DFT results

Crystal & Space group & System & measured & Theory & Remark & Result \\
\hline
SnSi$_2$ & Imma & (100) face, H-terminated 4.0 Å slab & - & vdW-DF & - & theoretical smallest direct gap 1.499 eV \\
GeSiO4 & P21/c & (001) surface, 9.4 Å film & - & GGA-PBEsol & - & mean distance to the nearest neighbour 1.732 Å; distance between the film's outermost nuclei 8.794 Å; shortest distance between two atoms 1.639 Å \\
PtRuRe₂Si₂ & Pmn2₁, orthorhombic & - & - & SevenNet-0 (machine-learned potential) & - & lowest optical phonon at the zone centre (negative if imaginary) 43.11 cm⁻¹ \\
NaBi & - & (110) slab, slab thickness ca. 12 Å, Miller indices {100} in the underlying cubic lattice, Cd substitution at the outermost Na positions & - & DFT-LDA & - & work function 4.64 eV \\
Ga$_3$PAsSb & P3m1 & (11$\bar{2}$0) face, thickness t = 6.1 Å & - & GGA-PBE & - & electron affinity 4.66 eV \\
InAlO$_3$ & R32 & - & - & DFT-LDA & doubtful & hole mass (harmonic mean over directions) 1.809 m_e \\
GeTiO3 & R-3 & sheet, 1 layer & - & DFT-LDA & - & theoretical smallest direct gap 2.047 eV \\
beta-TaNO & P2$_1$/c & - & - & GGA-PBE & doubtful: it includes the strain energy of another functional's geometry & energy of formation -1.92 eV per atom \\
Hf$_2$ZrSnO$_8$ & Pmmm & - & - & SevenNet-0 (machine-learned potential) & - & shear modulus (Hill average) 86.23 GPa; Young's modulus (Hill average) 224.4 GPa; highest zone-centre vibration of the computed cell 729.1 cm⁻¹; energy of mixing from HfSnO4 and HfZrO4 in the Pmmm structure 0.022 meV/atom; Poisson's ratio (Hill average) 0.301; longitudinal speed of sound in a polycrystal 6.361 km/s \\
AuCu3-type LaPb$_3$ & - & - & formation enthalpy = -229.3 kJ/mol, or -0.5941 eV/atom (300 K, direct isoperibol calorimetry) & GGA-PBE & - & energy of formation -0.46 eV per atom \\
Rh & - & (311) slab, ≈11 Å thick, Rh → Co substitution at the outermost Rh sites & - & GGA-PBEsol & - & spin polarisation near the Fermi level -17.02 %; largest spin moment on one atom 1.912 μB \\
TaSiC$_2$ & R3m & - & - & GGA-PBEsol & - & volume 12.2 Å³ per atom \\
ZrCuSi2 & P4/nmm & (100) surface, 7.3 Å film & - & PET-OMat-S (machine-learned potential) & - & surface energy 1.79 J/m² \\
In3AlP4 & P3m1 & (11-20) surface, 8.1 Å film & - & HSE06@PBE & - & electron affinity 3.45 eV \\
MoNiP & P$\bar{6}$2m & neutral missing phosphorus atom (V$_{P}$) (3-fold site), 27-atom host supercell & - & GGA-PBEsol & - & mean outward shift of the defect site's first shell of neighbours 0.003 Å; largest shift of a host atom 0.091 Å \\
Zn5S3Se2 & Cm & neutral S vacancy (site 3 of 3), 30-atom cell, from the pure elements & - & GGA-PBE & doubtful: it includes the strain energy of another functional's geometry & defect formation energy 3.12 eV \\
2H-SnS$_2$ & P$\bar{3}$m1 & 2D slab, 1 ML & - & DFT-LDA & - & hole mass (harmonic mean over directions) 0.428 m_e \\
orthorhombic ZnSb & - & (010) face, thickness t = 11.7 Å & - & GGA-PBE & - & electron affinity 4.03 eV \\
K$_2$NaAlF$_6$ & Fm$\bar{3}$m & (110) face, thickness t = 8.6 Å & - & r2SCAN meta-GGA & - & surface energy 0.60 J/m² \\
ordered NbAs$_{0.5}$P$_{0.5}$ & Imm2 & (010) face, thickness t = 8.4 Å & - & DFT-LDA & - & surface energy 2.92 J/m² \\
ZrTiO4 & I-4m2 & (100) surface, 5.9 Å film & - & GGA-PBE & - & mean distance to the nearest neighbour 1.908 Å; distance between the film's outermost nuclei 4.875 Å; shortest distance between two atoms 1.757 Å \\
kesterite-type Cu$_2$ZnSnS$_4$ & - & substitutional magnesium on the zinc site (Mg$_{Zn}$), 1 out of 4 & - & PET-MAD-S 1.6 (machine-learned potential) & - & substitution energy -1.19 eV \\
InGaAlAs3 & P3m1 & (11-20) surface, 6.2 Å film & - & PBE+D3(BJ) & - & theoretical band gap 0.35 eV \\
Ni$_3$Sn$_2$Bi$_2$ & C2/m & - & - & PET-OMat-S (machine-learned potential) & - & bulk modulus 87 GPa \\
Na$_3$Y$_3$Se$_5$S & Cm & - & - & r2SCAN meta-GGA & - & mean distance from S to its 6 nearest neighbours 2.888 Å; mean distance from Se to its 6 nearest neighbours 2.940 Å \\
Bi$_2$Te$_2$Se & R$\bar{3}$m & 2D slab, 1 ML & bulk Bi2Te2Se (R-3m): band gap = 0.3 eV & DFT-LDA & - & theoretical band gap 0.82 eV \\
AuCuAl4 & I422 & - & - & GGA-PBEsol & - & density of states within about 0.4 eV of the Fermi level 0.329 states/eV per atom \\
Sn$_3$ZnO$_4$ & Amm2 & - & - & MACE-MPA-0+D3(BJ) (machine-learned potential) & - & bulk modulus 39 GPa \\
Ir$_2$PtPd$_2$Ni$_3$Si$_4$ & Pm & - & - & GGA-PBE & - & energy of formation -0.55 eV per atom \\
BeZnO$_2$ & I$\bar{4}$2d & (110) face, thickness t = 9.0 Å & - & DFT-LDA & - & electron affinity 4.00 eV \\
NaLiNb2Br12 & Pc & sheet, 1 layer & - & HSE06@PBE & - & theoretical smallest direct gap 2.868 eV \\
ordered BiSbSe$_{1.5}$Te$_{1.5}$ & C2/m & - & - & PET-MAD-S 1.6+D3(BJ) (machine-learned potential) & - & lowest optical phonon at the zone centre (negative if imaginary) 42.90 cm⁻¹ \\